compound  symmetry  method  calculated energy gap [eV]  measured
Be2Br3Cl2K  C2, monoclinic  r2SCAN+rVV10  4.99  -
Li2MgS4Si  Pnma, orthorhombic  r2SCAN meta-GGA  3.82  -
Ni2Pa  Fd-3m, cubic  r2SCAN meta-GGA  0.00  -
scheelite-type sodium yttrium double molybdate  I-4, tetragonal  HSE06 hybrid DFT  4.81  -
InSeCl (indium selenochloride)  Pmmn, orthorhombic  HSE06+D3  1.68  -
S8Si3Ti  P-4, tetragonal  HSE06 hybrid DFT  2.63  -
Br4IInSn2  I4/mcm, tetragonal  HSE06 hybrid DFT  2.20  -
H4KNa3  R-3m, rhombohedral  HSE06 hybrid DFT  4.55  -
F2HgTl  C2/m, monoclinic  rev-vdW-DF2  1.76  -
BaRe2O8 (barium perrhenate)  P-3m1, trigonal  HSE06 hybrid DFT  5.57  -
BaBeB2O5  C2  HSE06 hybrid DFT  6.98  -
I5KO13  C2, monoclinic  DFT (PBEsol)  2.79  -
CrSiSe3  R-3  HSE06 hybrid DFT  2.06  -
CaAlSiH  P3m1  HSE06 hybrid DFT  0.88  -
ferroelectric perovskite cadmium metatitanate  Pna2_1, orthorhombic  HSE06 hybrid DFT  3.98  CdTiO3 (Pnma): band gap = 2.8 eV (powder, diffuse reflectance)
Cu2WSe4  I-42m  DD-r2SCANH with spin-orbit coupling  2.24  -